First-principles data

| crystal | space group | experiment | functional | volume [Å³ per atom] |
|---|---|---|---|---|
| Mn2NF | C2/m | - | DFT (r2SCAN) | 12 |
| GeMo2N4 | Pnma | - | DFT (r2SCAN) | 11 |
| La2CuAlO6 | P21/c | - | r2SCAN+U | 11 |
| AlMn3Hf2 | R-3m | - | DFT (r2SCAN) | 16 |
| CuFeCrO3 | P-3 | - | r2SCAN+U | 10 |
| Ni2Mn3N | P4_132 | - | DFT (r2SCAN) | 11 |
| Hg3MgO4 | C2 | - | r2SCAN+rVV10 | 14 |
| GaY2N3 | C2/c | - | DFT (r2SCAN) | 14 |
| La2NiMnO6 | P21/c | - | r2SCAN+U | 12 |
| NiAs-type MnAs | - | MnAs (Pnma): volume 16.73 Å³/atom (diffraction) | DFT (r2SCAN) | 17 |
| Be13C5N2 | P4/mmm | - | DFT (r2SCAN) | 7 |
| MoAl2O5 | Pnnm | - | DFT (r2SCAN) | 12 |
| MoZn2O5 | Immm | - | DFT (r2SCAN) | 13 |
| ZnBiLaO4 | P-1 | - | r2SCAN+rVV10 | 19 |
| Ga2FeTe4 | I-4 | - | r2SCAN+rVV10 | 30 |
| HfLaO | P2_1/m | - | DFT (r2SCAN) | 25 |